Simulation summary

r2SCAN+rVV10 run on C18H15N5O (P-1) finished: atomic volume = 9 Å³ per atom
DFT (r2SCAN) run on PbCdO3 (R-3) finished: atomic volume = 14 Å³ per atom
DFT (r2SCAN) run on Zr3TiSn (P21/c) finished: atomic volume = 22 Å³ per atom
DFT (r2SCAN) run on ScTiSi2 (Amm2) finished: atomic volume = 16 Å³ per atom
r2SCAN+rVV10 run on MgI2·8H2O (Cmce) finished: atomic volume = 11 Å³ per atom
r2SCAN+rVV10 run on CaGe3Br8 (R-3m) finished: atomic volume = 30 Å³ per atom
DFT (r2SCAN) run on KNaNb2O6 (Pm) finished: atomic volume = 13 Å³ per atom
DFT (r2SCAN) run on Y2S3 (P21/m) finished: atomic volume = 23 Å³ per atom
DFT (r2SCAN) run on Ba3Zn2(BO3)3F (Pnma) finished: atomic volume = 14 Å³ per atom
r2SCAN+U+rVV10 run on FeCl2F2 (Cmmm) finished: atomic volume = 18 Å³ per atom
DFT (r2SCAN) run on Sr4Ga2Si5 (P2/m) finished: atomic volume = 25 Å³ per atom
DFT (r2SCAN) run on Sc2Ni6B (R-3m) finished: atomic volume = 12 Å³ per atom
r2SCAN+U+rVV10 run on AgMn3Cl8 (C2/m) finished: atomic volume = 23 Å³ per atom
DFT (r2SCAN) run on CoNiSi (Pnma) finished: atomic volume = 10 Å³ per atom
r2SCAN+rVV10 run on RbNp2S6 (Immm) finished: atomic volume = 25 Å³ per atom
r2SCAN+U run on Sr2YAgCu2O7 (Ima2) finished: atomic volume = 13 Å³ per atom
r2SCAN+rVV10 run on P4S3 (Pnma) finished: atomic volume = 24 Å³ per atom
DFT (r2SCAN) run on Y2Pt7Al12 (P-6) finished: atomic volume = 17 Å³ per atom
DFT (r2SCAN) run on Mo3P2 (Pnma) finished: atomic volume = 14 Å³ per atom
r2SCAN+rVV10 run on RbLuMnSe3 (Cmcm) finished: atomic volume = 28 Å³ per atom
DFT (r2SCAN) run on Fe4Rh3Pt2 (C2/m) finished: atomic volume = 14 Å³ per atom
DFT (r2SCAN) run on TaW3Mo8 (Cmmm) finished: atomic volume = 16 Å³ per atom
DFT (r2SCAN) run on Ba4ZnIr3O12 (R-3m) finished: atomic volume = 14 Å³ per atom
DFT (r2SCAN) run on Zr2V3Ni (P63/mmc) finished: atomic volume = 16 Å³ per atom
r2SCAN+rVV10 run on Tl3Br7F (Cm) finished: atomic volume = 31 Å³ per atom
r2SCAN+rVV10 run on GeNTe (Cm) finished: atomic volume = 30 Å³ per atom
r2SCAN+U run on TmFe2O4 (C2/m) finished: atomic volume = 12 Å³ per atom
r2SCAN+rVV10 run on Ba8PtO2 (C2/m) finished: atomic volume = 49 Å³ per atom
r2SCAN+rVV10 run on RbAgLaCl5 (C2/c) finished: atomic volume = 32 Å³ per atom
DFT (r2SCAN) run on Pd6SnB2 (C2/m) finished: atomic volume = 14 Å³ per atom
DFT (r2SCAN) run on Li3AlH6 (P21/c) finished: atomic volume = 8 Å³ per atom; vs measured: Li3AlH6 (R-3): volume = 8.94 Å³/atom (diffraction)
DFT (r2SCAN) run on Ta5VPt2 (P-4m2) finished: atomic volume = 17 Å³ per atom